Simulation summary

Crystal & Space group & System & Method & Remark & Net moment [μB per atom] & experiment \\
\hline
RbMnZrF7 & Cmcm & - & DFT (r2SCAN) & - & 0.5 & - \\
orthorhombic EuNi₅P₃ & Cmcm, orthorhombic & - & PBE+U & - & 0.8 & - \\
MnCuCdO$_{4}$ & Cmcm & - & PBE+U & - & 0.3 & - \\
WC-type VC & - & biaxially strained by +2% in the (0001) plane, cell otherwise fixed & DFT (r2SCAN) & - & 0.4 & - \\
Co6PtNi & P4/mmm & - & DFT (LDA) & - & 1.3 & - \\
BaCrSb2 & I4/mmm & at 6 GPa & optB88-vdW & - & 0.0 & - \\
NiPtCoFe & Pmmm & +0.8% equibiaxial strain in (001) & SCAN & - & 1.6 & unstrained Fe0.25Co0.25Ni0.25Pt0.25 (alloy, Fm-3m): saturation moment per atom 1.464 μB (magnetization isotherm at 50 K) \\
Pb2RuZrO6 & I4/m & - & DFT-PBEsol & - & 0.2 & - \\
MnTe & Fm-3m & - & WC+SOC & not the ground state & 2.1 & - \\
Sr2TiRuO6 & P4/mmm & at 2 GPa & SCAN & doubtful & 0.0 & - \\
Fe$_{2}$MgO$_{4}$ & I4$_{1}$/amd & +0.8% equibiaxial strain in (100) & DFT-PBEsol & - & 0.0 & unstrained Fe2MgO4 (spinel, Fd-3m): saturation moment per atom 0.157 μB (extrapolated to 0 K) \\
CrAuC$_{2}$O$_{6}$ & R-3 & - & WC & - & 0.3 & - \\
VFeSr$_{2}$O$_{6}$ & P4/mmm & - & PW91 & - & 0.3 & - \\
FeMnSSe & R3m & +2.4% biaxial strain in the (10-10) plane & HSEsol & - & 1.2 & - \\
Ni$_{2}$PdFe & R3m & - & DFT-PBEsol & - & 1.1 & - \\
CuMg$_{2}$CdO$_{4}$ & Pm & - & DFT-PBEsol & - & 0.1 & - \\
Mn$_{2}$MgSe$_{4}$ & Fd-3m & - & DFT-PBE & - & 0.6 & - \\
ZrHfSrEuO$_{6}$ & F-43m & pressurized to 6 GPa & DFT-PBE & - & 0.7 & - \\
CoLiF$_{4}$ & P2$_{1}$/c & [100] axis strained uniaxially by -2% & RPBE & not the ground state & 0.7 & - \\
RuCo & Cmme & - & DFT-PBEsol & - & 1.1 & - \\
Cs2CrGe3O9 & P-1 & - & DFT (r2SCAN) & - & 0.1 & - \\
PbNiGd & Pnma & - & PBE+U & - & 2.4 & - \\
CoNiCuSn & P21/m & +1.5% uniaxial strain along [001] & DFT (LDA) & - & 0.3 & - \\
AuNi$_{4}$Co$_{2}$Fe & Pmm2 & +2% equibiaxial strain in (100) & WC & - & 1.0 & - \\